Simulation summary

At the r²SCAN level, Ag1 Co1 La2 in No. 11 (-0.75% uniaxial strain parallel to [010]) shows a lattice constant a of 5.897 Å, a lattice constant b of 4.512 Å, a lattice constant c of 8.141 Å, a density of 7.284 g/cm³, a mean distance to the nearest neighbour of 2.763 Å and a shortest distance from La to its first shell of neighbours of 2.634 Å.

According to HSE, Cr2 Ga1 Na1 O8 in No. 12 (under biaxial strain of +2.4% in the (100) plane) has a lattice constant a of 8.448 Å, a lattice constant b of 5.578 Å, a lattice constant c of 7.120 Å, a density of 3.215 g/cm³, a mean distance to the nearest neighbour of 1.718 Å and a shortest distance from Ga to its first shell of neighbours of 1.957 Å.

At the r²SCAN level, C3 Ge1 Si1 in No. 44 (pressurized to 7.5 GPa) shows a lattice constant a of 2.771 Å, a lattice constant b of 15.98 Å, a lattice constant c of 4.353 Å, a density of 4.712 g/cm³, a mean distance to the nearest neighbour of 1.720 Å and a shortest distance from Si to its first shell of neighbours of 1.825 Å.

At the GGA-PBEsol level, As1 In3 Sb2 in No. 8 shows a lattice constant a of 6.537 Å, a lattice constant b of 5.694 Å, a lattice constant c of 8.401 Å, a density of 7.269 g/cm³, a mean distance to the nearest neighbour of 2.887 Å and a β of the conventional cell of 104.4 °.

At the r²SCAN level, B1 Cr1 O4 in No. 82 shows a lattice constant a of 4.507 Å, a lattice constant c of 7.294 Å, a density of 2.842 g/cm³ and a mean distance to the nearest neighbour of 1.507 Å.

According to r²SCAN, Br6 Tl2 W1 in No. 225 has a lattice constant a of 10.34 Å, a density of 6.438 g/cm³ and a mean distance to the nearest neighbour of 2.770 Å.

At the GGA-PBEsol level, Fe2PtNi4 in Imm2 shows a lattice constant a of 2.558 Å, a lattice constant b of 3.531 Å, a lattice constant c of 17.70 Å, a density of 11.25 g/cm³ and a mean distance to the nearest neighbour of 2.443 Å.

At the r²SCAN+rVV10 level, orthorhombic GeS in Pnma shows a lattice constant a of 10.59 Å, a lattice constant b of 3.602 Å, a lattice constant c of 4.419 Å, a density of 4.126 g/cm³, a mean distance to the nearest neighbour of 2.422 Å and a shortest distance from S to its first shell of neighbours of 2.422 Å. In experiments on it, a = 10.481, b = 3.646, c = 4.299 Å (diffraction, on the paper's own axes) and the density is 4.2 g/cm³ (orthorhombic, B16 type).

At the GGA-PBEsol level, Fe6 Si1 in No. 166 (pressurized to 2.5 GPa) shows a lattice constant a of 3.904 Å, a lattice constant c of 16.90 Å, a density of 8.109 g/cm³, a mean distance to the nearest neighbour of 2.383 Å, a shortest distance from Fe to its first shell of neighbours of 2.379 Å and a longest distance from Fe to its first shell of neighbours of 2.444 Å.

According to rVV10, VSn2S4Se2 in Cm (no spin) has a lattice constant a of 13.68 Å, a lattice constant b of 3.664 Å, a lattice constant c of 8.709 Å, a density of 4.482 g/cm³ and a mean distance to the nearest neighbour of 2.507 Å.

At the r²SCAN level, MgPb3S4 in R-3m shows a lattice constant a of 4.069 Å, a lattice constant c of 40.72 Å, a density of 6.605 g/cm³ and a mean distance to the nearest neighbour of 2.864 Å.

According to r²SCAN, Au1 Cr1 Pt6 in No. 123 (opposite spins on successive (100) layers) has a lattice constant a of 3.944 Å, a lattice constant c of 7.883 Å, a density of 19.23 g/cm³ and a mean distance to the nearest neighbour of 2.740 Å.

According to GGA-PBEsol, In5 La1 Mn1 in No. 123 has a lattice constant a of 4.666 Å, a lattice constant c of 7.602 Å, a density of 7.705 g/cm³, a mean distance to the nearest neighbour of 2.912 Å, a shortest distance from Mn to its first shell of neighbours of 2.759 Å and a longest distance from Mn to its first shell of neighbours of 2.759 Å.

According to r²SCAN, Mn4Si7 in P-4c2 (-0.8% uniaxial strain along [001]) has a lattice constant a of 5.465 Å, a lattice constant c of 17.01 Å, a density of 5.444 g/cm³, a mean distance to the nearest neighbour of 2.289 Å, a shortest distance from Si to its first shell of neighbours of 2.272 Å and a longest distance from Si to its first shell of neighbours of 2.877 Å. Experimentally, unstrained Mn4Si7 (P-4c2) has a = 5.526, c = 17.516 Å (diffraction). Experimentally, unstrained Mn4Si7 (tetragonal Mn4Si7 type, P-4c2) has a density of 5.186 g/cm³.

According to r²SCAN+D3(BJ), Hf1 S2 Sn1 Te2 in No. 164 (under biaxial strain of -2% in the (0001) plane) has a lattice constant a of 3.722 Å, a lattice constant c of 12.82 Å, a density of 6.655 g/cm³, a mean distance to the nearest neighbour of 2.713 Å, a shortest distance from Te to its first shell of neighbours of 2.836 Å and a longest distance from Te to its first shell of neighbours of 2.836 Å.

According to HSE06+D3, MoS2 in P-6m2 (-1.5% biaxial strain in the (0001) plane) has a lattice constant a of 3.087 Å, a lattice constant c of 19.30 Å, a density of 5.006 g/cm³, a mean distance to the nearest neighbour of 2.371 Å, a shortest distance from Mo to its first shell of neighbours of 2.371 Å and a longest distance from Mo to its first shell of neighbours of 2.371 Å. In experiments on unstrained MoS2 (molybdenite, P63/mmc), the density is 5.06 g/cm³.